- Ca2RhZn3 in R-3m, rhombohedral: SG4 electronic density of states near the Fermi level (within about 0.2 eV) 0.627 states/eV per atom
- CsSiTe3 in P-1: PET-OMat-S+D3(BJ) (machine-learned potential) compression modulus 14 GPa
- K4AgCl5 in R-3m, rhombohedral: r2SCAN+D3(BJ)-ATM (remark: without LO-TO splitting) highest-frequency Γ mode without LO–TO splitting 218 cm^-1
- silver gallium oxide (AgGaO2) in I-42d, tetragonal: PBEsol formation energy per atom -1.17 eV/atom
- Pt2Pb3Se2Te3 in R3m, rhombohedral: r2SCAN softest optical mode frequency at q = 0 (negative if unstable) 28.86 cm^-1
- Zr3NbN4 in Pm-3m: r2SCAN (remark: doubtful: the cell and its end members may not have kept one structure) E_mix (ref. ZrN and NbN, both Fm-3m) 11.79 meV per atom
- Cu4Sb in I4/m, tetragonal: r2SCAN electronic density of states near the Fermi level (within about 0.2 eV) 0.280 states/eV per atom
- Sc2O2S in P-3m1, -4.5% uniaxial strain along [0001]: PET-OMat-S+D3(BJ) (machine-learned potential) atomic volume 13.2 Å³/atom; vs measured: unstrained Sc2O2S (P63/mmc): volume 13.43 Å³/atom (diffraction)
- β-PbO in Pbcm, +1% biaxial strain in the (100) plane, other dimensions held: rVV10 softest optical mode frequency at q = 0 (negative if unstable) 13.16 cm^-1
- Pt3Au2 in P-3m1, +3% biaxial strain in the (11-20) plane: HSE06 atomic volume 16.6 Å³/atom
- Ge5Sn in I-4m2, tetragonal: TASK (remark: doubtful: the gap is so narrow that the bands may be crossed or inverted) computed energy band gap 0.12 eV
- TiV2MoO6 in R3, rhombohedral, +2.4% biaxial strain in the (11-20) plane: LDA+U net magnetization 0.44 Bohr magnetons per atom